Calculated properties

Calculations on orthorhombic Sr7Cu6Ti6O17S6 [Immm] with r²SCAN+U yield a volume of 13.8 Å³/atom.

Calculations on tetragonal NbV9O10 [I41/a] with r²SCAN+U yield a volume of 10.2 Å³/atom.

With r²SCAN+rVV10, we obtain for Tl2HgCdInTa3O14 [P-1] a volume of 12.9 Å³/atom.

Calculations on trigonal ZnO (zinc oxide) [P3m1] with DFT-HSE06 yield a volume of 11.8 Å³/atom. Experiment gives ZnO (P63mc) a volume of 11.90 Å³/atom (293 K, diffraction).

Calculations on ThTaN3 [R3c] with DFT-r2SCAN yield a volume of 13.3 Å³/atom.

With DFT-r2SCAN, we obtain for KSr3Nb8O16 [P21/m] (no spin) a volume of 13.7 Å³/atom.

Calculations on monoclinic Pd3PtAs8 [P21/c] with r²SCAN+rVV10 yield a volume of 18.0 Å³/atom.

With DFT-r2SCAN, we obtain for hexagonal MgTi2B6 [P6/mmm] a volume of 8.9 Å³/atom.

With DFT-r2SCAN, we obtain for cubic Sc2Pt6B [Fm-3m] a volume of 15.2 Å³/atom.

With r²SCAN+rVV10, we obtain for tetragonal Mg2Be6PoTe7 [P-4m2] a volume of 25.1 Å³/atom.

Calculations on cubic Zr4Pd3CuSn4 [P-43m] with DFT-r2SCAN yield a volume of 21.1 Å³/atom.

With r²SCAN+rVV10, we obtain for LiMg7Te7Cl [P-4] a volume of 32.4 Å³/atom.

Calculations on Cu24Ge7Se [Imm2] with DFT-PBEsol yield a volume of 12.3 Å³/atom.

With DFT-r2SCAN, we obtain for trigonal NiCuAl3 [P-3m1] a volume of 14.0 Å³/atom.

With DFT-r2SCAN, we obtain for rhombohedral KBiO3 (potassium bismuthate) [R-3c] a volume of 17.1 Å³/atom.

Calculations on monoclinic CuZrO3 (copper zirconate) [P21/c] with r²SCAN+U+rVV10 yield a volume of 10.9 Å³/atom.

With DFT-r2SCAN, we obtain for cubic Ni6Zn3Al2Ge3 [Ia-3] a volume of 12.9 Å³/atom.

Calculations on cubic W3FeRu2C [Fd-3m] with DFT-r2SCAN yield a volume of 13.1 Å³/atom.

With r²SCAN+rVV10, we obtain for monoclinic Bi2CdZnO4BrCl [Pm] a volume of 18.5 Å³/atom.

With r²SCAN+rVV10, we obtain for hexagonal Ta4TeS7 [P63mc] a volume of 20.8 Å³/atom.

With r²SCAN+rVV10, we obtain for orthorhombic KVN2 [Cmce] a volume of 16.7 Å³/atom.

Calculations on orthorhombic PdSeS [P212121] with r²SCAN+rVV10 yield a volume of 20.5 Å³/atom.

Calculations on cubic RbCdF3 [Pm-3m] with DFT-r2SCAN yield a volume of 17.2 Å³/atom.

Calculations on YThC2As [Cmcm] with DFT-r2SCAN yield a volume of 19.2 Å³/atom.